DFT results

MgCr(CO3)2 (space group I4/mcm) | r²SCAN+U+rVV10 | maximum on-site magnetic moment: 2.87 Bohr magnetons | spontaneous magnetization: 0.00 T | energy advantage of parallel spin alignment over the best alternative arrangement: -237 meV per magnetic atom
SrLa2NiTe5 (space group Pnma) | r2SCAN | E_form: -1.4 eV atom⁻¹
NiAl2O4 (space group P4122) | r2SCAN | maximum on-site magnetic moment: 1.63 Bohr magnetons | spontaneous magnetization: 0.00 T | energy advantage of parallel spin alignment over the best alternative arrangement: -5 meV per magnetic atom
triclinic TiMn3Si8B48 (space group P1) | r2SCAN | calculated energy band gap: 0.4 eV
hexagonal SrVO3 (space group P6_3/mmc) | r2SCAN | magnetic moment: 0.2 Bohr magnetons per atom
orthorhombic manganese diselenide (space group Pnnm) | r²SCAN+rVV10 | mean atomic volume: 22 Å³ per atom [experiment: MnSe2 (Pa-3): volume = 22.02 Å³/atom (diffraction)]
Ba5Zr2P3 (space group Imma) | r2SCAN | E_form: -0.8 eV atom⁻¹
orthorhombic calcium selenate (space group Pbcn) | r2SCAN | magnetic moment: 0.0 Bohr magnetons per atom
HfPtCu (space group Pnma), (111) surface | r2SCAN | surface energy per unit area: 2.1 J/m^2
rhombohedral SrCaSi2F12 (space group R-3m) | r2SCAN | theoretical density: 3.82 g/cm^3 | formation energy ΔEcp relative to the most competing phases: 21 meV per atom | crystal binding energy relative to isolated atoms: 5.22 eV atom⁻¹
Fe2Ru3Si (space group P-3m1) | r2SCAN | magnetic moment: 0.0 Bohr magnetons per atom
monoclinic Ti2SeS2 (space group C2/m) | r²SCAN+rVV10 | E_form: -1.6 eV atom⁻¹
orthorhombic Th2Mn2In (space group Cmmm), double counting: fixed, bands: r2scan, kelvin: 600 | r²SCAN+DMFT at 600 K with a fixed double counting, paramagnetic | Eg (DMFT, paramagnetic): 0.0 eV | DMFT long-time local moment along one axis in the paramagnetic state, maximum over sites: 2.62 Bohr magnetons | largest DMFT instantaneous local moment m_inst along the spin quantisation axis: 3.06 Bohr magnetons
monoclinic Co7Ge3 (space group C2/m), (101) surface plane | r2SCAN | surface energy per unit area: 1.6 J/m^2
tetragonal Rh2Al2Bi (space group I4/mmm) | r²SCAN+rVV10 | theoretical density: 9.32 g/cm^3 | formation energy ΔEcp relative to the most competing phases: 209 meV per atom | crystal binding energy relative to isolated atoms: 5.05 eV atom⁻¹ | total DOS at the Fermi energy: 0.34 per eV per atom
orthorhombic AgMo(PO4)F2 (space group P2_12_12_1) | r²SCAN+U | maximum on-site magnetic moment: 1.08 Bohr magnetons | spontaneous magnetization: 0.19 T | energy advantage of parallel spin alignment over the best alternative arrangement: 2 meV per magnetic atom
cubic Rb2PbAc6SnTe6 (space group Fm-3m) | r²SCAN+rVV10 | magnetic moment: 0.0 Bohr magnetons per atom
Dy2O3 (space group R-3c) | r2SCAN | mean atomic volume: 14 Å³ per atom [experiment: Dy2O3 (Ia-3): volume = 15.01 Å³/atom (diffraction)]
orthorhombic Na4Li7Cu3SnTe9 (space group C222_1) | r2SCAN | calculated energy band gap: 0.6 eV
Zr2FePt (space group Pmma), double counting: fixed, bands: pbesol, kelvin: 600 | PBEsol+DMFT at 600 K with a fixed double counting, paramagnetic | Eg (DMFT, paramagnetic): 0.0 eV | m*/m_band (DMFT): 1.57 | Sommerfeld coefficient γ per formula unit from DMFT: 21.8 mJ/(mol K²) | DMFT long-time local moment along one axis in the paramagnetic state, maximum over sites: 0.83 Bohr magnetons | largest DMFT instantaneous local moment m_inst along the spin quantisation axis: 1.96 Bohr magnetons
monoclinic Cu2Ge3O8 (space group C2/m) | HSE06 | calculated Eg (direct): 3.74 eV | theoretical density: 5.87 g/cm^3 | formation energy ΔEcp relative to the most competing phases: 68 meV per atom
tetragonal Be4As2S (space group I-4m2), (116) surface plane | r²SCAN+rVV10 | surface energy per unit area: 0.8 J/m^2
orthorhombic NiAuB (space group Cmcm) | r2SCAN | theoretical density: 13.13 g/cm^3 | formation energy ΔEcp relative to the most competing phases: 84 meV per atom | crystal binding energy relative to isolated atoms: 4.84 eV atom⁻¹ | total DOS at the Fermi energy: 0.32 per eV per atom
infinite-layer CaCuO2 | spin-polarised G0W0 from HSE06 (with r²SCAN+U's spin-orbit coupling added) | CBM spin splitting (G0W0+SOC, HSE06 starting point): 0.00 eV | HSE06+G0W0 band gap with spin-orbit coupling: 3.22 eV | separation between the CBM and the lowest empty d state in spin-orbit-corrected one-shot GW starting from HSE06: 0.26 eV
rhombohedral CoRuO3 (space group R3c) | r²SCAN+U | E_form: -1.2 eV atom⁻¹
triclinic copper metaborate (space group P-1) | r²SCAN+U | theoretical density: 4.45 g/cm^3 | formation energy ΔEcp relative to the most competing phases: 79 meV per atom [experiment: CuB2O4 (tetragonal, I-42d): density = 3.859 g/cm³]
hexagonal ThNi2Al3 (space group P6/mmm), (11-20) surface plane, spin polarisation off | r2SCAN | surface energy per unit area: 1.8 J/m^2
monoclinic Ba2PF (space group C2/c) | r2SCAN | calculated Eg (direct): 1.89 eV
Rb2NiSe3 (space group C2/m) | r2SCAN | calculated Eg (direct): 0.70 eV
rock salt silver chloride | r²SCAN+rVV10 | magnetic moment: 0.0 Bohr magnetons per atom
TiMoMnRu3Ga2 (space group Cmme) | PBEsol | bulk modulus B: 242 GPa
Rh4O3 (space group P2/c) | r2SCAN | mean atomic volume: 11 Å³ per atom